Calculated properties

When Al2Se3 (Cc) is measured, the volume is 24.63 Å³/atom (diffraction). With HSEsol, we obtain for Al2Se3 in Cmc21 a volume of 25 Å³/atom. Calculations on TiMoGe in Pnma, #62 with r2SCAN meta-GGA yield a density of 7.60 g/cm³, a cohesive energy of 5.24 eV/atom and a states at Fermi level of 0.45 per eV per atom. Calculations on ZnTi(BO3)2 in R-3, #148 with r2SCAN meta-GGA yield an energy of formation of -2.6 eV/atom. Calculations on AuInO2 in P63/mmc, #194 with r2SCAN meta-GGA yield a volume of 15 Å³/atom. Calculations on PrAl2Si2 in P-3m1, #164 with DFT (PBE) (remark: 4f moments left out) yield a net moment of 0.0 μB/atom. In the lab, AlP (cubic, F-43m) shows a density of 2.4 g/cm³ (300 K). In the lab, AlP (zincblende, F-43m) shows a cohesive energy of 198 kcal/mol. Calculations on AlP (aluminum monophosphide) in Aem2, #39 with r2SCAN meta-GGA yield a density of 2.21 g/cm³, an energy above competing phases of 101 meV/atom and a cohesive energy of 4.13 eV/atom. With HSE06 hybrid DFT, we obtain for RbCuO in Cmcm a theoretical band gap of 2.3 eV. Calculations on Pa2Pt2Sn in Cmmm, #65 with r2SCAN meta-GGA yield an energy of formation of -0.9 eV/atom. Calculations on Sr6Ni2O9 in I4/m, #87 with r²SCAN+U yield an energy of formation of -2.4 eV/atom. With r2SCAN meta-GGA, we obtain for ScMn2Ga3 in P4/mmm, #123 a net moment of 0.0 μB/atom. Calculations on TmHf5NiSb2 in Amm2, #38 with r2SCAN meta-GGA (remark: 4f levels left out) yield a theoretical band gap of 0.0 eV. With r²SCAN+rVV10, we obtain for RbGe3AsS5 in Cc, #9 an energy of formation of -0.6 eV/atom. With r2SCAN meta-GGA, we obtain for NbCuSiH in P4/nmm, #129 a net moment of 0.0 μB/atom. Experimentally, LaCoNi4 (CaCu5 type, P6/mmm) has a formation enthalpy of -147.3 kJ/mol (298 K). Calculations on LaCoNi4 in Cmmm, #65 with r2SCAN meta-GGA yield an energy of formation of -0.2 eV/atom. Calculations on Co4AlP3 in Pmc21, #26 with r2SCAN meta-GGA yield a volume of 11 Å³/atom. With r²SCAN+U, we obtain for Mn2GeO4 (manganese(II) orthogermanate) in Fddd, #70 a largest altermagnetic splitting of 0.60 eV, a mean altermagnetic splitting of 0.138 eV and a lead of the best altermagnetic order over the best other of 7.5 meV per magnetic atom. Calculations on V2Re in P-3m1, #164 with r2SCAN meta-GGA yield a net moment of 0.0 μB/atom. Calculations on Mn2Cu3Be3 in I4/mmm, #139 with r2SCAN meta-GGA yield a largest atomic moment of 3.41 μB, a magnetisation of 0.00 T, a size of the spin polarisation at Fermi level of 0.0 % and a lead of parallel spins over the best other order of -120 meV per magnetic atom. With r²SCAN+rVV10, we obtain for K2AuBi in Cmcm a net moment of 0.0 μB/atom. With r²SCAN+rVV10, we obtain for cubic sodium tetraselenophosphate a density of 3.64 g/cm³, an energy above competing phases of -24 meV/atom and a cohesive energy of 3.12 eV/atom. With r²SCAN+rVV10, we obtain for Ca2CuO2Br2 in I4/mmm, #139 a density of 4.38 g/cm³, an energy above competing phases of -15 meV/atom and a cohesive energy of 4.66 eV/atom. Calculations on Co3ZnN in Pm-3m, #221 with r2SCAN meta-GGA yield a volume of 10 Å³/atom. Calculations on Rb3Sb7 in P63, #173 with HSE06 hybrid DFT yield a theoretical least direct gap of 1.79 eV. Calculations on Li5FeN2 in Immm, #71 with r2SCAN meta-GGA yield a net moment of 0.4 μB/atom.